First-principles data

Compound & Symmetry & System & experimental value & Method & Remark & Result \\
\hline
Cd3ZnS4 & Cm & +2.4% uniaxial strain along [100], other dimensions held & - & optB88-vdW & - & computed direct gap Eg,dir 1.110 eV \\
WO3 & P-421m & - & WO3 (P21/c): volume = 13.24 Å³/atom (diffraction) & DFT (r2SCAN) & - & mean atomic volume 14.0 A^3/atom \\
rhombohedral perovskite LaAlO3 & - & - & electronic permittivity = 4.51 (perovskite, single crystal, FTIR reflectivity with factorized TO-LO fit), refractive index = 2 (single crystal, at 611 nm) & DFT (PBEsol) & - & average ε∞ 4.755; direction-averaged n(0) 2.180; optical birefringence (extraordinary minus ordinary) -0.018 \\
ordered YSc0.5Al0.5N2 & P2/m & - & - & DFT (PBEsol) & without LO-TO splitting & highest phonon wavenumber at q = 0 (without LO–TO splitting) 638 cm^-1 \\
ordered Ba0.5Ca0.5CrO3 & P4/mmm & - & - & DFT (r2SCAN) & not the ground state & magnetic moment 0.40 μB/atom \\
In3ScO6 & R3 & - & - & DFT (PBE) & - & ΔEf -2.12 eV atom⁻¹ \\
ordered CuTa0.5Nb0.5O3 & R-3 & - & - & MACE-MPA-0 (machine-learned potential) & - & lowest q = 0 optical phonon frequency ν_opt (minus sign if imaginary) -40.78 cm^-1 \\
zinc blende ZnS & F-43m & - & volume = 19.78 Å³/atom (diffraction) & DFT (r2SCAN) & - & mean atomic volume 19.5 A^3/atom \\
Mg2YCAs & P4mm & - & - & PET-OMAD-S (machine-learned potential) & without LO-TO splitting & highest phonon wavenumber at q = 0 (without LO–TO splitting) 624 cm^-1 \\
rock salt GaN & Fm-3m & - & GaN (2H, P63mc): band gap = 3.39 eV (direct) & DFT (r2SCAN) & - & computed direct gap Eg,dir 3.339 eV \\
ordered Sc0.75Al0.25N & P-6m2 & - & - & DFT (PBEsol) & - & mean atomic volume 12.4 A^3/atom \\
lonsdaleite (C) & P63/mmc & -1.5% biaxial strain in the (10-10) plane & - & RPBE & - & strain-induced change in total energy 12.03 meV/atom; average in-plane stress (tensile positive) -19.53 GPa \\
MoC & P4/nmm & at 10 GPa & - & DFT (PBEsol) & - & mean atomic volume 9.9 A^3/atom \\
Rb4Ca3CdCl12 & Im-3m & +1.5% strain applied along the [001] axis & - & DFT (LDA) & - & calculated density 2.943 g/cm³; ⟨dNN⟩ 2.798 Å; shortest Cd–X distance (X in the first shell) 2.548 Å; d_max from Cd to its first coordination shell 2.599 Å; mean transverse strain ε_trans -0.229 % \\
InS & - & two-dimensional (2D) nanosheet & - & DFT (LDA) & - & lowest q = 0 optical phonon frequency ν_opt (minus sign if imaginary) 42.80 cm^-1 \\
MgGeO3 & P4mm & at 1 GPa & MgGeO3 (C2/c) at ambient pressure: volume = 10.88 Å³/atom (293 K, diffraction) & revPBE+D3(BJ) & - & mean atomic volume 11.2 A^3/atom \\
Au2Ga2S3Se & Pm & - & - & PET-MAD-S 1.6 (machine-learned potential) & - & compression modulus 74 GPa \\
TaW2MoN4 & Amm2 & - & - & MS2 & - & density of states N(E) averaged over approximately EF ± 0.2 eV 0.426 states/eV per atom \\
Ta2WSi6 & C222 & - & - & MACE-MPA-0 (machine-learned potential) & without LO-TO splitting & highest phonon wavenumber at q = 0 (without LO–TO splitting) 412 cm^-1 \\
MgZn2Se3 & P3m1 & - & - & PBEsol+D3 & - & computed direct gap Eg,dir 1.549 eV \\
Ag2HgTiO4 & P-3m1 & - & - & DFT (PBEsol) & - & mean atomic volume 13.7 A^3/atom \\
ordered HfVSi1.5Ge0.5 & Pm & - & - & DFT (PBEsol) & - & avg. NN distance at the V site (7 neighbors) 2.656 Å \\
ZrOHCl & Pmm2 & biaxial ε∥ = -1.6%, (001) plane & - & DFT (PBE) & - & density of states N(E) averaged over approximately EF ± 0.2 eV 0.620 states/eV per atom; mean carrier speed at the Fermi energy 2.153 10⁵ m/s; strain-induced change in total energy 4.607 meV/atom; average in-plane stress (tensile positive) -2.996 GPa \\
KCu3MnS4 & P-43m & - & - & DFT (PBEsol) & - & mean atomic volume 20.2 A^3/atom \\
Ag3Cu3Sn2 & Pmm2 & - & - & PET-OMAD-S (machine-learned potential) & - & ΔEf 0.03 eV atom⁻¹ \\
Mn3V2P4 & P6_3/mmc & - & - & DFT (PBE) & - & mean atomic volume 14.1 A^3/atom \\
YSc2InN4 & R-3m & -3.6% uniaxial strain along [0001], other dimensions held & - & hybrid DFT (HSE06) & - & computed bandgap energy 1.72 eV \\
Ni5Cu3In4 & P3m1 & -2% strain applied along the [0001] axis & - & SevenNet-0 (machine-learned potential) & - & strain-induced change in total energy 2.204 meV/atom; uniaxial stress σ (positive in tension) -2.626 GPa \\
Hf2CN & P4/mmm & - & - & DFT (LDA) & - & density of states N(E) averaged over approximately EF ± 0.4 eV 0.225 states/eV per atom \\
ordered Zr0.125Hf0.875Si & Cmmm & - & - & PET-OMat-S (machine-learned potential) & - & mean atomic volume 17.8 A^3/atom \\
In2Ga3N2As3 & Imm2 & -1% strain applied along the [100] axis & - & DFT (PBE) & - & cell length a 3.841 Å; b 3.883 Å; cell parameter along the c axis 27.06 Å; calculated density 5.690 g/cm³; ⟨dNN⟩ 2.315 Å; shortest As–X distance (X in the first shell) 2.429 Å \\
TaPtS2Se2 & C2/m & - & - & r²SCAN+rVV10 & - & density of states N(E) averaged over approximately EF ± 0.2 eV 0.488 states/eV per atom \\